First-principles data

GeSiO4 in C2221 / HSE06 / calculated direct band gap: 5.958 eV
Y2ScInN4 in I-4m2, (100) surface, 7.2 Å film / LDA / calculated direct band gap: 1.019 eV
cubic aluminum phosphide (110) surface, slab thickness = 5.8 Å / HSE06@PBE / calculated direct band gap: 1.294 eV [observed: bulk AlP (F-43m): smallest direct gap 3.6 eV (298 K)]
BiSbS3 in #12, atomically thin sheet, 1L / PBE+rVV10L / calculated direct band gap: 1.389 eV
SnGe2S3 (11-20) surface in #156, slab thickness = 5.8 Å / PBEsol / calculated direct band gap: 0.709 eV
antimony selenide in #62, atomically thin sheet, 4-layer slab / HSE06@PBE / calculated direct band gap: 1.286 eV [observed: bulk Sb2Se3 (Pnma): smallest direct gap 1.22 eV]
rock-salt calcium oxide (001) surface, slab thickness = 14.5 Å / PBE / calculated direct band gap: 2.926 eV [observed: bulk CaO (NaCl type, Fm-3m): smallest direct gap 6.88 eV (single crystal, 2 K, direct gap at X point)]
GaCaGeH (11-20) surface in #156, slab thickness = 6.2 Å / HSE06@PBE / calculated direct band gap: 0.921 eV
Sn2GeSeTe2 (11-20) surface in #156, slab thickness = 6.5 Å / PBEsol / calculated direct band gap: 0.794 eV
2H-tin disulfide / PBEsol / calculated direct band gap: 1.579 eV [observed: smallest direct gap 2.88 eV (optical measurement)]
Zn2Mg2STe3 (010) surface in #8, slab thickness = 10.6 Å / PBE / calculated direct band gap: 2.108 eV
C in Fd-3m, (111) surface, 14.4 Å film, hydrogen-capped / PBE / calculated direct band gap: 2.679 eV [observed: bulk C (diamond, Fd-3m): smallest direct gap 7.4 eV (300 K)]
ilmenite-type MgSnO3 in R-3, (0001) surface, 9.4 Å film / revPBE+D3(BJ) / calculated direct band gap: 3.188 eV
Ba2HF3 in R3m, (11-20) surface, 6.6 Å film / PBEsol / calculated direct band gap: 3.202 eV
GeSiC2 in R3m / LDA / calculated direct band gap: 2.028 eV
magnesium germanium nitride (11-20) surface in #156, slab thickness = 9.6 Å / vdW-DF-C09 / calculated direct band gap: 0.796 eV [observed: MgGeN2 (Pna21): band gap 4.28 eV (film, optical transmittance)]